Computed values

Within DD-RSH-CAM with spin-orbit coupling, CdPbCs2Br3Cl3 (R3) is found to have a calculated DD-RSH-CAM direct–fundamental gap difference E_g,dir − E_g of 0.70 eV.
The (10-10) facet of HgLi2 (P6222) was studied in DFT (r2SCAN), where its surface energy γ equals 0.6 J/m^2.
MnMgNa2F6 (P21/c) was studied in r2SCAN+U (remark: without LO-TO splitting), where its highest Γ-point phonon frequency equals 486 cm⁻¹.
B3N2 (I-43d) was studied in r2SCAN with independent particles and HSE06's gap, at 589 nm, where its double refraction at 589 nm (if that is longer than the direct-gap wavelength) equals 0.000 and its refractive index n at 589 nm (below the direct band gap) equals 2.27.
Au7Rb3 (Cmmm) was studied in phonons alone in r2SCAN, at 300 K, where its electron mean free path λ at 300 K (r2SCAN) equals 10.8 nm.
Ti3MgN4 (Pm-3m) was studied in DFT (r2SCAN), where its ρ_calc equals 4.87 g/cm^3, its signed distance to the hull of all other phases (positive above) equals 8 meV/atom and its electronic DOS g(E_F) equals 0.24 per eV per atom.
NbHf (Imma) was studied in DFT (r2SCAN), where its volume per atom equals 20 Å3/atom.
Within HSE06, on the structure from r2SCAN+U, of the electrons alone, at long wavelengths, LaGdCuTiO6 (P1) is found to have a Δn of 0.077 and an index of refraction (n) of 2.232.
The (116) surface of TaW2B (I41/amd) was studied in DFT (r2SCAN), where its workfunction equals 4.5 eV.
Within DFT (r2SCAN), AlScNa2S4 (P2/m) is found to have a net magnetic moment μ of 0.0 μ_B/atom.
Within Boltzmann equation in PET-MAD, on a structure that the potential relaxed and DFT didn't, In2La4O9 (P21/c) (temperature: 300) is found to have a Tr(κ_L)/3 at 300 K (BTE, ML interatomic potential) of 0.91 W/mK, a highest principal lattice thermal conductivity at 300 K from the Peierls–Boltzmann equation with a machine-learned force field of 0.98 W/mK, a Boltzmann-transport lattice thermal conductivity κ_l along the poorest-conducting direction at 300 K from a machine-learned force field of 0.87 W/mK, a ratio of maximum to minimum directional lattice thermal conductivity at 300 K from the Boltzmann transport equation with a machine learning interatomic potential of 1.12, an isotropic average of κ_l at 300 K in the absence of isotopic disorder (MLFF-based Boltzmann transport calculation) of 0.91 W/mK and a phonon ⟨Γ/ω⟩ at 300 K (MLIP, BTE) of 6.11 %.
TaON (tantalum oxide nitride) (Pca21) was studied in DFT (r2SCAN), where its ρ_calc equals 10.07 g/cm^3, its signed distance to the hull of all other phases (positive above) equals 101 meV/atom and its E_coh equals 7.27 eV per atom.
Within r2SCAN+rVV10, SnZrTe3 (Pnma) is found to have a BTE-calculated LTC along the a axis at 300 K using r2SCAN of 0.49 W/mK, a κ_lat,b (300 K, BTE, r2SCAN) of 2.21 W/mK, a phonon thermal conductivity along the c axis at 300 K from r2SCAN Boltzmann transport calculations of 0.46 W/mK, a phonon mean free path at 50% cumulative lattice thermal conductivity at 300 K (BTE, r2SCAN) of 15.5 nm, an average lattice thermal conductivity κ_L at 300 K without isotope scattering (Boltzmann transport equation, r2SCAN) of 1.07 W/mK and a four-phonon contribution to the total scattering rate of heat-carrying phonons at 300 K (BTE, r2SCAN) of 15.8 %.
Within r2SCAN+rVV10, Cs2GeCl2F2 (Fmm2) is found to have a net magnetic moment μ of 0.0 μ_B/atom.
Within DFT (r2SCAN), Sc3Cu2AgTeSe5 (P31m) is found to have a formation energy of -1.2 eV per atom.
Within DFT (r2SCAN), the (01-12) facet of La2O3 (lanthanum(III) oxide) (R-3c) is found to have a surface energy γ of 0.8 J/m^2.
ordered Mg0.25Zn0.75S (I-42m) (temperature: 300) was studied in Boltzmann equation in r2SCAN+rVV10, where its r²SCAN+rVV10 κ_l,avg at T = 300 K equals 19.8 W/mK, its lattice thermal conductivity along the least conductive direction at 300 K (BTE, r2SCAN) equals 19.55 W/mK, its max/min LTC anisotropy at 300 K (DFT-r2SCAN + BTE) equals 1.02, its mean relative phonon linewidth at 300 K (BTE, r2SCAN) equals 1.38 % and its off-diagonal share of the lattice thermal conductivity at 300 K from r2SCAN Boltzmann transport equals 0.80 %.
The (311) facet of ordered Cd0.5Zn0.5Sb2 (F222) was studied in r2SCAN+rVV10, where its surface energy γ equals 0.5 J/m^2.
Bi2CaO4 (C2/m) was studied in r2SCAN+rVV10, where its ρ_calc equals 7.33 g/cm^3, its signed distance to the hull of all other phases (positive above) equals 24 meV/atom and its E_coh equals 4.57 eV per atom.
Within DFT (r2SCAN), the (210) surface of orthorhombic ZnSiN2 (Pna21) (remark: may be polar) is found to have a surface energy γ of 2.3 J/m^2.
Mo4ReN3 (P3m1) was studied in DFT (r2SCAN), where its formation energy equals -0.4 eV per atom.
ordered GeSe0.5S0.5 (R3m) was studied in hybrid DFT (HSE06), where its calculated min. direct gap equals 0.93 eV. As measured, GeSe0.5S0.5 (alloy, Pnma) has a smallest direct gap of 1.38 eV (polarised absorption and photoreflectance).
Within r2SCAN+U, NiGeO3 (Pbca) is found to have a volume per atom of 11 Å3/atom.
Bi2TlSbTe2I6 (C2) was studied in r2SCAN+rVV10, where its net magnetic moment μ equals 0.0 μ_B/atom.